1. Ti2Mn2CoRhGe2 [P-4m2]: DFT (r2SCAN) bulk modulus K 222 GPa
2. Rb3Na2CuP2 [P63/mmc, #194]: r2SCAN+rVV10 energy offset between the first and second valence bands 0.00 eV
3. Sc5Al3 [C2/m, #12]: DFT (r2SCAN) ΔEf -0.35 eV per atom
4. Zr3RhCu2 [P4/mmm, #123]: DFT (r2SCAN) ΔEf -0.35 eV per atom
5. YMnTeO6 [C2/c, #15]: r2SCAN+U elastic stiffness C44 82.0 GPa, elastic stiffness C55 81.6 GPa, elastic stiffness C66 62.6 GPa, elastic stiffness C15 17.5 GPa, elastic stiffness C25 -25.5 GPa, elastic stiffness C35 0.3 GPa
6. C14H12N2O10Pd [P-1]: r2SCAN+rVV10 N 2p PDOS per atom integrated over occupied states 3.5, mean energy of the filled nitrogen 2p states measured from the valence band edge -5.41 eV, H 1s PDOS per atom integrated over occupied states 0.5, mean energy of the filled hydrogen 1s states measured from the valence band edge -6.46 eV, Pd 4d PDOS per atom integrated over occupied states 8.6, mean energy of the filled palladium 4d states measured from the valence band edge -1.34 eV
7. TiV2Mo6 [C2/m, #12]: DFT (r2SCAN) ΔEf -0.11 eV per atom
8. NiSbS [Pmn21]: hybrid DFT (HSE06) calculated band gap Eg 0.00 eV [experiment: NiSbS (P213): band gap 0 eV (metallic, no gap)]